Calculated properties

optB86b-vdW gives GaClF2 (No. 130) a formation energy per atom of -2.12 eV per atom.
r²SCAN+U gives the manganese indium oxide Mn6In2O9 (No. 162) a total magnetic moment per atom of 0.00 μ_B/atom.
As measured, GeS (Pnma) has a density of 4.24 g/cm³ (orthorhombic, single crystal, calculated from X-ray cell) and a cohesive energy of 715 kJ/mol (heats of formation). r²SCAN gives orthorhombic germanium(II) sulfide a calculated density of 3.93 g/cc, an energy relative to competing phases of 44 meV atom⁻¹ and a cohesive energy (E_coh) of 3.67 eV per atom.
r²SCAN gives CrPO4 (chromium orthophosphate) (No. 12) a total magnetic moment per atom of 0.00 μ_B/atom.
r²SCAN+rVV10 gives ordered Mg0.2Cd0.8Te (No. 119) a hydrogenic donor binding energy of 17.9 meV, a donor Bohr radius of 41.6 Å and an effective static dielectric constant seen by a point charge of 9.7.
r²SCAN predicts that Cu3Au-type Pt3Pb has a formation energy per atom of -0.12 eV per atom.
r²SCAN+rVV10 gives the (001) face of strontium niobium selenide SrNb2Se4 (No. 60) a surface energy σ of 0.86 J/m².
r²SCAN+rVV10 gives Sn(SeO4)F2 (001) (No. 85) a semilocal ionisation potential IP = E_vac − E_V of 10.48 eV and a χ (semilocal DFT) of 6.32 eV.
As measured, Ca3AsN (Pnma) has a volume of 21.45 Å³/atom (diffraction). r²SCAN predicts that Ca3AsN (No. 62) has a V/N of 21.3 Å3/atom.
r²SCAN+rVV10 gives the thallium neodymium telluride TlNd4Te3 (No. 139) a crystal elongation from the Wulff construction of 1.05, a degree of flatness of the equilibrium particle shape of 1, a surface area fraction of the dominant form on the equilibrium crystal shape of 64 %, a surface energy weighted by Wulff facet area fractions of 0.69 J/m² and a 5 nm particle formation energy of -1.258 eV per atom.
In the lab, AlAs (F-43m) shows a volume of 22.67 Å³/atom (diffraction). HSE gives AlAs (Pbca) a V/N of 24.1 Å3/atom.
r²SCAN gives YCu4Be intermetallic (No. 187) a formation energy per atom of -0.17 eV per atom.
r²SCAN predicts that Y2CO (No. 141) has a formation energy per atom of -1.97 eV per atom.
HSE gives Li2BaHfS4 (I-42m) a calculated minimum direct band gap of 4.05 eV.
r²SCAN predicts that ScAsS3 (103) (No. 62) has a surface energy σ of 0.12 J/m².
r²SCAN predicts that rock-salt scandium(II) oxide (311) has a surface energy σ of 1.19 J/m².